Simulation summary

Crystal & Symmetry & System & Theory & Remark & Average volume per atom [A^3/atom] & lab value \\
\hline
intermetallic OsIr$_3$ & Cmmm & - & r2SCAN+SOC & - & 14 & - \\
Sr2TaNbO7 & Cm & - & PBEsol & - & 18 & - \\
beta-PbO$_2$ & - & -2.4% (100) biaxial strain & PBEsol & - & 14 & unstrained PbO2 (P42/mnm): volume 13.87 Å³/atom (diffraction) \\
lutetium gallium aluminum oxide LuGaAl$_2$O$_6$ & R3m & - & r2SCAN & - & 10 & - \\
Mg$_4$SSe$_3$ & Pm$\bar{3}$m & ε_[001] = -0.5%, uniaxial & PBEsol & - & 19 & - \\
B2 AlCo & Pm-3m & - & PET-OMat-S (machine-learned potential) & - & 12 & - \\
strontium potassium sulfide SrK$_2$S$_2$ & P$\bar{3}$m1 & - & LDA & - & 28 & - \\
wurtzite BeSe & - & +1.5% (11$\bar{2}$0) biaxial strain & PET-OMat-S (machine-learned potential) & - & 18 & - \\
intermetallic Pd$_7$Sn & Fm$\bar{3}$m & - & PBEsol & - & 15 & - \\
calcium zinc aluminum germanide Ca$_3$ZnAl$_3$Ge$_2$ & P$\bar{6}$2m & - & r2SCAN & - & 21 & - \\
InAlSe3 & C2/m & at 6 GPa & rVV10 & - & 24 & - \\
Cs$_2$PoI$_6$ & I4/m & - & PET-MAD-S 1.6 (machine-learned potential) & doubtful & 47 & Cs2PoI6 (Fm-3m): volume 45.52 Å³/atom (diffraction) \\
intermetallic TaVIr$_2$ & I$\bar{4}$m2 & - & r2SCAN & - & 15 & - \\
NaK$_3$Te$_4$O$_{10}$ & Pm & - & r2SCAN+D3(BJ) & - & 20 & - \\
vacancy-ordered double perovskite HfCs$_2$Br$_6$ & - & - & HSE06 & - & 38 & - \\
PdTeSe & Pmn21 & - & PBEsol & - & 22 & - \\
AlB2-type NbB$_2$ & P6/mmm & - & PET-MAD-S 1.6 (machine-learned potential) & - & 9 & - \\
tin magnesium sulfide Sn$_4$MgS$_5$ & R$\bar{3}$m & - & N12 & - & 23 & - \\
Pb4CdSTe4 & R-3m & +3% uniaxial strain along [1-100] & MACE-MPA-0 (machine-learned potential) & - & 33 & - \\
hexagonal diamond Sn & P6$_3$/mmc & -0.5% (0001) biaxial strain & HSE06 & - & 35 & unstrained Sn (I41/amd): volume 27.05 Å³/atom (diffraction) \\
GaHg$_2$CuTe$_2$S$_2$ & P1 & - & GAM & - & 29 & - \\
intermetallic CaYZn$_2$Ga$_4$ & Amm2 & - & PET-OMat-S (machine-learned potential) & - & 19 & - \\
intermetallic Mo$_6$AlSn & Pm$\bar{3}$ & - & LDA & - & 15 & - \\
NbAu$_3$S$_3$Te & R3m & - & HISS & - & 27 & - \\
intermetallic RuCoAl & Cmcm & - & HSE06 & - & 13 & - \\
YHfCu4Al2 & P-6m2 & - & r2SCAN & - & 16 & - \\
TiZr$_7$C$_2$N$_2$ & Imm2 & - & r2SCAN & - & 16 & - \\
Lu3HfPd4 & Cm & - & PBEsol & - & 20 & - \\
intermetallic Mg$_2$LaZn$_3$ & P6/mmm & - & r2SCAN & - & 20 & - \\
WMoSc$_2$Mg$_2$O$_8$ & C2/m & ε_[010] = -0.75%, uniaxial & HSE06 & not the ground state & 12 & - \\
CaPdAl & P4/nmm & - & AM05 & - & 21 & - \\
calcium oxide CaO & - & pressurized to 4 GPa & AFQMC & - & 13 & CaO (Fm-3m) at ambient pressure: volume 13.94 Å³/atom (298 K, diffraction) \\